compound; space group; system; method; result; experiment
tetragonal Sr2NbZrO6; P4/mmm, tetragonal; at 10 GPa; PBEsol; "lattice parameter a 3.997 Å; lattice constant c 8.011 Å; density ρ 5.908 g/cm³; average nearest-neighbor distance 2.154 Å; minimum first-shell distance around O 1.965 Å; d_max from O to its first coordination shell 2.040 Å"; -
Hf3TiO8; I-42m; at 8 GPa; PBEsol; "lattice parameter a 4.949 Å; lattice constant c 10.16 Å; density ρ 9.492 g/cm³; average nearest-neighbor distance 1.963 Å; minimum first-shell distance around O 1.847 Å; d_max from O to its first coordination shell 2.146 Å"; -
rocksalt YAs; Fm-3m, cubic; at 1.5 GPa; PBE; "lattice parameter a 5.784 Å; density ρ 5.622 g/cm³; average nearest-neighbor distance 2.892 Å; minimum first-shell distance around As 2.892 Å; d_max from As to its first coordination shell 2.892 Å; ΔV/V -1.867 %"; "YAs (Fm-3m) at ambient pressure: density 5.59 g/cm³ (298 K); YAs (NaCl type, Fm-3m) at ambient pressure: a = 5.786 Å"
monoclinic ZrHfSiO6; P2, monoclinic; at 2 GPa; PBEsol; "lattice parameter a 5.661 Å; unit cell dimension b 6.358 Å; lattice constant c 5.681 Å; density ρ 3.587 g/cm³; average nearest-neighbor distance 1.760 Å; minimum first-shell distance around O 1.621 Å"; -
rhombohedral Cu6Zn; R-3m, rhombohedral; +1.5% biaxial strain in the (0001) plane; PBEsol; "lattice parameter a 2.591 Å; lattice constant c 42.90 Å; density ρ 8.921 g/cm³; average nearest-neighbor distance 2.522 Å; minimum first-shell distance around Zn 2.580 Å; d_max from Zn to its first coordination shell 2.591 Å"; -
orthorhombic Co6OF11; Amm2, orthorhombic; -; PBE+U; "lattice parameter a 9.540 Å; unit cell dimension b 6.750 Å; lattice constant c 6.598 Å"; -
Na2CrO2F; P-3m1; -; PBE+U; "lattice parameter a 3.087 Å; lattice constant c 16.34 Å"; -
orthorhombic Y3TaO7; Cmcm, orthorhombic; at 4 GPa; PBEsol; "lattice parameter a 7.290 Å; unit cell dimension b 10.36 Å; lattice constant c 7.393 Å; density ρ 6.658 g/cm³; average nearest-neighbor distance 2.075 Å; minimum first-shell distance around O 1.965 Å"; -
BaTiO3; Amm2; -; PBEsol; "lattice parameter a 3.961 Å; unit cell dimension b 5.684 Å; lattice constant c 5.706 Å; density ρ 6.029 g/cm³; average nearest-neighbor distance 2.071 Å; minimum first-shell distance around O 1.867 Å"; "a = 3.99, b = 5.669, c = 5.682 Å (diffraction, on the paper's own axes); BaTiO3 (P4mm): density 6 g/cm³ (300 K)"
orthorhombic YCrSi2O7; Cmme, orthorhombic; -; PBE+U; "lattice parameter a 7.732 Å; unit cell dimension b 13.49 Å; lattice constant c 4.569 Å"; -
TaNbO5; C2/m; +2% uniaxial strain along [010]; PBE; "lattice parameter a 13.71 Å; unit cell dimension b 7.926 Å; lattice constant c 3.852 Å; density ρ 5.853 g/cm³; average nearest-neighbor distance 1.953 Å; minimum first-shell distance around Nb 1.911 Å"; -
SrHfPt2Ga2; Imm2; at 0.5 GPa; PBE; "lattice parameter a 4.023 Å; unit cell dimension b 8.411 Å; lattice constant c 7.321 Å; density ρ 10.67 g/cm³; average nearest-neighbor distance 2.699 Å; mean distance d_avg of the 8 nearest atoms from the Hf site 2.838 Å"; -